Simulation summary

In experiments on La2O2Se (P-3m1), the volume is 20.44 Å³/atom (diffraction). We ran PET-OMat-S (machine-learned potential) on La2O2Se (space group I4/mmm) and found that its volume is 20.9 Å³/atom.
When unstrained Mg2GeO4 (Fd-3m) is measured, the volume is 10.01 Å³/atom (diffraction). We ran PET-OMAD-S (machine-learned potential) on spinel Mg₂GeO₄ (ε_[001] = +3.6%, uniaxial) and found that its volume is 10.3 Å³/atom.
We ran PBEsol+D3(BJ) on AgLi2LaP2 (space group P-3m1) (-1.5% uniaxial strain along [0001]) and found that its volume is 16.6 Å³/atom.
When Mg2Pb2SnS5 (space group R3m) (-2.4% uniaxial strain along [0001]) is calculated with PBEsol, the volume is 21.9 Å³/atom.
When Cd2Hg4Te3SSe2 (space group P1) is calculated with Stillinger-Weber (force field), the volume is 30.1 Å³/atom.
When hexagonal ordered Si₀.₅Sn₀.₅ (space group P6̄m2) is calculated with r2SCAN-L, the volume is 27.1 Å³/atom.
When rhombohedral scandium antimonide Sc₃Sb₂ (space group R3̄m) is calculated with LDA, the volume is 24.1 Å³/atom.
When monoclinic Ca1 F1 O1 (space group C2/m) is calculated with r2SCAN, the volume is 13.1 Å³/atom.
When trigonal S1 Se2 Sr3 (space group P3̄m1) is calculated with PET-MAD-S 1.6+D3(BJ) (machine-learned potential), the volume is 29.2 Å³/atom.
We ran HSE12s on V3Cr2W7 (space group Immm) and found that its volume is 14.2 Å³/atom.
Experiment gives SrIn2O4 (Pnma) a volume of 13.10 Å³/atom (diffraction). When cubic strontium indium oxide SrIn₂O₄ (space group Fd3̄m) is calculated with r2SCAN+rVV10, the volume is 15.0 Å³/atom.
Measurements on unstrained AgAlS2 (P3m1) find a volume of 18.14 Å³/atom (diffraction). When trigonal silver aluminum sulfide AgAlS₂ (space group P3m1) ((0001) biaxial strain, ε = +1.5%) is calculated with WC, the volume is 18.3 Å³/atom.
We ran EAM (force field) on tetragonal intermetallic Fe₂PtPd (space group P4/mmm) ((001) biaxial strain, ε = +0.8%) and found that its volume is 13.0 Å³/atom.
When rhombohedral palladium nickel oxide PdNiO₂ (space group R3̄m) is calculated with HSE06, the volume is 10.5 Å³/atom.
When orthorhombic intermetallic CoPt₂ (space group Immm) is calculated with PBEsol, the volume is 13.7 Å³/atom.
When triclinic Bi2 In2 O1 S5 (space group P1) is calculated with PBEsol, the volume is 22.9 Å³/atom.
We ran r2SCAN+rVV10 on trigonal chromium gallium sulfide CrGa₂S₄ (space group P3̄m1) ((0001) biaxial strain, ε = +1.5%) and found that its volume is 20.6 Å³/atom.
When InAl2PAs2 (space group I-4m2) (-3% uniaxial strain along [110]) is calculated with TM, the volume is 23.2 Å³/atom.
Experimentally, YCu2In (Fm-3m) has a volume of 17.98 Å³/atom (diffraction). We ran BLYP on Heusler YCu₂In (space group Fm3̄m) and found that its volume is 19.2 Å³/atom.
When WSe2 (P63/mmc) at ambient pressure is measured, the volume is 20.15 Å³/atom (diffraction). We ran rev-vdW-DF2 on 2H-WSe₂ (pressurized to 1.5 GPa) and found that its volume is 20.0 Å³/atom.
We ran rMS-RPBEl on cubic intermetallic RuCuZn₂ (space group Fm3̄m) and found that its volume is 13.0 Å³/atom.
In the lab, unstrained VPt (P4/mmm) shows a volume of 14.08 Å³/atom (diffraction). We ran PET-OMat-S (machine-learned potential) on VPt (space group P4/mmm) (-2% biaxial strain in the (001) plane) and found that its volume is 13.9 Å³/atom.
When orthorhombic intermetallic CoCuSn₈ (space group C222) is calculated with r2SCAN, the volume is 23.0 Å³/atom.
When trigonal indium aluminum nitride In₂AlN₃ (space group P3m1) (pressurized to 5 GPa) is calculated with HSE06, the volume is 13.3 Å³/atom.
We ran r2SCAN on 2H-YCuO₂ and found that its volume is 15.3 Å³/atom.
When tetragonal ordered Mg₀.₂Cd₀.₈O (space group I4/m) ((100) biaxial strain, ε = +2%) is calculated with r2SCAN, the volume is 12.6 Å³/atom.
When rhombohedral potassium lithium phosphide K₂LiP (space group R3m) is calculated with HSE06 (remark: doubtful: it relaxed to a cell whose proportions differ from the given one's by over 8%), the volume is 30.1 Å³/atom.
When monoclinic barium yttrium tantalum oxide Ba₂YTaO₆ (space group C2/m) is calculated with r2SCAN, the volume is 15.1 Å³/atom.
We ran r2SCAN+SOC on Sn6Si3Ge (space group R3m) (at 1.5 GPa) and found that its volume is 28.3 Å³/atom.
We ran PBEsol on monoclinic Se1 Sn6 Te5 (space group C2/m) and found that its volume is 30.3 Å³/atom.
We ran r2SCAN+D3(BJ) on Sc2InAl2N5 (space group R3m) and found that its volume is 10.3 Å³/atom.
We ran PBEsol on orthorhombic ordered CdS₀.₂₅Te₀.₇₅ (space group Amm2) and found that its volume is 31.6 Å³/atom.